Calculated properties

compound & space group & functional & volume [Å³ per atom] & experiment \\
\hline
ScZrRuCu & Imm2 & HSE12s & 17.0 & - \\
D019 Ni$_{3}$Sn & - & AM05 & 12.4 & volume = 12.89 Å³/atom (diffraction) \\